First-principles data

vdW-DF-cx predicts that Cr₃Ir (space group Pm3̄n) has a volume of 12.2 Å^3/atom. Experiment gives it a volume of 12.85 Å³/atom (diffraction).
r²SCAN-L gives δ-NbN a volume of 10.8 Å^3/atom. As measured, it has a volume of 10.47 Å³/atom (diffraction).
SCAN gives W a volume of 15.6 Å^3/atom. In experiments on it, the volume is 15.85 Å³/atom (diffraction).
PBE+D3 predicts that Ba₃MgNb₂O₉ (space group P3̄m1) has a volume of 13.7 Å^3/atom. Experimentally, it has a volume of 13.65 Å³/atom (diffraction).
PBE+U gives kieserite-type FeSO₄·H₂O a volume of 10.8 Å^3/atom. Experiment gives it a volume of 10.10 Å³/atom (113 K, diffraction).
vdW-DF2 gives lacunar spinel GaNb₄S₈ a volume of 21.1 Å^3/atom. In experiments on it, the volume is 19.15 Å³/atom (50 K, diffraction).
DFT (r2SCAN) predicts that Heusler Pd₂ZrIn has a volume of 17.8 Å^3/atom.
DFT (LDA) predicts that SrZrO3 (space group Pnma) has a volume of 13.3 Å^3/atom. As measured, SrZrO3 (Pnma) has a volume of 13.79 Å³/atom (diffraction).
r²SCAN+D4 gives Cd₄As₂Br₃ (space group Pa3̄) a volume of 28.2 Å^3/atom. Experiment gives it a volume of 27.95 Å³/atom (150 K, diffraction).
PBE+D3 predicts that rock-salt LaN has a volume of 18.3 Å^3/atom. As measured, it has a volume of 18.62 Å³/atom (diffraction).
PBE0 predicts that orthorhombic Al₂W₃O₁₂ has a volume of 15.6 Å^3/atom.
vdW-DF2 gives tetragonal BiOI (space group P4/nmm) a volume of 27.8 Å^3/atom. When BiOI (P4/nmm) is measured, the volume is 24.16 Å³/atom (diffraction).
revPBE gives orthorhombic SiSe2 (space group Ibam) (remark: it relaxed far from the starting structure) a volume of 57.5 Å^3/atom. In the lab, it shows a volume of 28.25 Å³/atom (diffraction).
optB88-vdW predicts that Ru2TiGe (space group Fm-3m) has a volume of 14.0 Å^3/atom.
hybrid DFT (HSE06) predicts that KVO3 (space group Pbcm) has a volume of 16.3 Å^3/atom. As measured, it has a volume of 15.87 Å³/atom (diffraction).
DFT (r2SCAN) gives Na₂In₂SiS₆ (space group Cc) a volume of 25.3 Å^3/atom. As measured, it has a volume of 24.43 Å³/atom (293 K, diffraction).